Simulation summary

| crystal | space group | system | method | remark | result | experimental value |
|---|---|---|---|---|---|---|
| YSc5In2N8 | R3m, #160 | +1.5% [11-20] uniaxial strain | DFT (r2SCAN) | - | cell parameter along the c axis 62.96 Å; ρ 5.579 g cm⁻³; average distance from each atom to its closest neighbor 2.268 Å; minimum first-shell distance around Y 2.347 Å; maximum distance from Y to its first-shell neighbors 2.384 Å; strain averaged over the two transverse directions -0.312 % | - |
| HfSnS4 | P-3m1, #164 | -1% [11-20] uniaxial strain | PBE+D3(BJ) | - | average volume per atom 22 Å³/atom | - |
| In2TeSe | R3m, #160 | - | PBE+D3(BJ) | - | enthalpy of formation -0.4 eV per atom | - |
| MnFeCo | P3m1 | +1.6% uniaxial strain along [11-20] | MEAM (force field) | - | average volume per atom 12 Å³/atom | - |
| SnBiSbS4 | - | sheet | DFT (PBE) | - | average distance from each atom to its closest neighbor 2.792 Å; thickness between the outermost atoms 9.991 Å; a-axis length 4.023 Å; average distance from the S site to its first coordination shell 2.862 Å | - |
| Zr3Al3C5 | P63/mmc | -1% uniaxial strain along [1-100] | DFT (PBE) | - | a-axis length 3.333 Å; cell parameter along the c axis 27.75 Å; ρ 5.127 g cm⁻³; average distance from each atom to its closest neighbor 2.142 Å; minimum first-shell distance around C 1.929 Å; maximum distance from C to its first-shell neighbors 2.381 Å | unstrained Zr3Al3C5 (P63/mmc): a = 3.347, c = 27.642 Å (powder, X-ray diffraction), density = 5.02 g/cm³ (ceramic) |
| double perovskite Ba2NiMoO6 | - | at a pressure of 4 GPa | DFT (PBE) | - | net magnetization 0.2 μB per atom | - |
| WSiC2 | P63mc, #186 | biaxially strained by -3% in the (0001) plane | MACE-MPA-0 (machine-learned potential) | without LO-TO splitting | highest-frequency Γ mode without LO–TO splitting 776 cm⁻¹ | - |
| HfSe2O6 | P21/c, #14 | - | DFT (r2SCAN) | doubtful | direction-averaged hole mass m_h (harmonic mean) 2.959 m_e | - |
| NaCl | Fm-3m | on the lattice of NaBr | PBEsol+D3 | - | computed direct band gap 4.612 eV | unstrained NaCl (Fm-3m): band gap = 8.97 eV |
| SbVSe2Te2 | P2/m, #10 | biaxially strained by -1% in the (100) plane | DFT (PBEsol) | - | average volume per atom 25 Å³/atom | - |
| cubic perovskite cesium calcium tribromide | - | - | DFT-LDA | - | conduction-band effective mass 0.31 m_e | - |